Computed values

BaAg2VS4 (I222) by DFT (PBEsol) → calculated band-gap energy 0.00 eV
ReB2-type RuB2, +2% uniaxial strain along [0001] by hybrid DFT (HSE06) → calculated band-gap energy 0.00 eV [observed: unstrained RuB2 (orthorhombic layered, puckered boron honeycomb, Pmmn): band gap 0 eV (metallic, no gap)]
MgZnO2 (C2/m), at 10 GPa by hybrid DFT (HSE06) → calculated band-gap energy 4.39 eV [observed: Mg0.5Zn0.5O (alloy): band gap 4.5 eV (film)]
Cr2AlB (P63/mmc), +1.6% uniaxial strain along [11-20] by hybrid DFT (HSE06) → calculated band-gap energy 0.00 eV
ZnH4O2Br2 (#12) by evGW@r2SCAN → calculated band-gap energy 6.86 eV
Au2SnSb (#166) by DFT-LDA → calculated band-gap energy 0.00 eV
GaIn6N2As5 (#160) by HISS → calculated band-gap energy 0.00 eV
GeAsSe (#52), +3% biaxial strain in the (001) plane by HSE06+D3(BJ) → calculated band-gap energy 1.95 eV